Calculations on RuRhNiAg (No. 35) with PET-OMat-S (machine-learned potential) (remark: without LO-TO splitting) yield an ω$_{max}$(Γ) of 262 cm^-1.
With r²SCAN+rVV10, we obtain for CaSnCl$_4$ (No. 12) (remark: without LO-TO splitting) an ω$_{max}$(Γ) of 250 cm^-1.
With WC, we obtain for WRu$_2$Zn (No. 123) (remark: without LO-TO splitting) an ω$_{max}$(Γ) of 221 cm^-1.
With rVV10, we obtain for C$_6$H$_{15}$N$_3$O$_7$ (No. 4) (at p = 1.5 GPa) (remark: without LO-TO splitting) an ω$_{max}$(Γ) of 3324 cm^-1.
With rVV10, we obtain for CSe$_2$ (No. 64) (remark: without LO-TO splitting) an ω$_{max}$(Γ) of 1233 cm^-1.
Calculations on Ge3SiC2 (Cm) with PET-OMat-S (machine-learned potential) (remark: without LO-TO splitting) yield an ω$_{max}$(Γ) of 938 cm^-1.
With MACE-MPA-0 (machine-learned potential), we obtain for In$_4$AlSb$_4$As (No. 119) (remark: without LO-TO splitting) an ω$_{max}$(Γ) of 279 cm^-1.
Experimentally, RbF (Fm-3m) has a highest zone-centre phonon of 156 cm⁻¹ (far-infrared reflection). Calculations on rock-salt RbF (No. 225) with DFT (PBEsol) (remark: without LO-TO splitting) yield an ω$_{max}$(Γ) of 150 cm^-1.